barium nickel tungsten oxide Ba4Ni6WO16 [#119] | PBE+U | heat of formation: -1.79 eV per atom
AuBi [P3m1] | PBE | average volume per atom: 27.7 Å³/atom
intermetallic EuPd2Sn2 [#129], -1.5% biaxial strain parallel to (100) | PBEsol | highest spin moment of any atom: 6.517 μB | E(ε) − E(0): 4.567 meV atom⁻¹ | mean in-plane normal stress in the tension-positive convention: -2.187 GPa
MnBi [P63/mmc], spins alternating (10-10) planes | PBE | ρ: 9.691 g/cc | mean nearest-neighbour (NN) spacing: 2.842 angstrom [lab value: MnBi (NiAs type, P63/mmc): density = 9040 kg/m³, or 9.04 g/cm³]
bcc tungsten | rSCAN | bulk modulus B: 329 GPa [lab value: bulk modulus = 323 GPa (bcc)]
molybdenum ditelluride, freestanding sheet, strained +1.2% along both in-plane axes | Stillinger-Weber (force field) | frequency of the lowest Γ-point optical mode (negative values denote imaginary frequencies): 116.9 cm⁻¹
anatase (titania), -3% biaxial strain parallel to (110) | Buckingham (force field) | average volume per atom: 11.0 Å³/atom [lab value: unstrained TiO2 (I41/amd): volume = 11.36 Å³/atom (diffraction)]
niobium vanadium carbide NbVC2 [#160] | PET-OMAD-S (machine-learned potential) (remark: without LO-TO splitting) | highest-frequency Γ mode without LO–TO splitting: 645 cm⁻¹
TaNb2C3 [P-6m2] | PBE | ρ: 9.588 g/cc | mean nearest-neighbour (NN) spacing: 2.273 angstrom | a-axis length: 3.054 angstrom | lattice constant c: 8.635 angstrom | mean bond length between the C site and its 6 nearest neighbours: 2.276 angstrom
titanium diselenide, freestanding sheet, strained +2% along both in-plane axes | LDA (VWN)+SOC (remark: doubtful) | mean density of states in a window of roughly ±0.2 eV centred on EF: 0.243 states/eV per atom
PbFCl-type bismuth oxide bromide, +0.8% biaxial strain parallel to (001) | PBE+D3(BJ) | directionally averaged hole effective mass (harmonic mean): 1.087 mₑ | E(ε) − E(0): 1.073 meV atom⁻¹ | mean in-plane normal stress in the tension-positive convention: 1.050 GPa
indium scandium aluminum nitride InScAl2N4 [#111] | PBE | ρ: 4.370 g/cc | mean nearest-neighbour (NN) spacing: 1.983 angstrom | a-axis length: 4.629 angstrom | lattice constant c: 4.784 angstrom | mean bond length between the Sc site and its 4 nearest neighbours: 2.093 angstrom